Computed values

r2SCAN meta-GGA run on ilmenite-type manganese metagermanate in R-3, No. 148, -1.5% biaxial strain in the (0001) plane, other dimensions held finished: maximum atom-resolved spin moment = 4.490 μB, energy difference ΔE with respect to the unstrained lattice = 7.913 meV per atom, average in-plane stress (tensile positive) = -7.936 GPa; vs measured: MnGeO3 (R-3): ordered moment 4.6 μB (for Mn, at 4.2 K, by neutron diffraction, on a powder)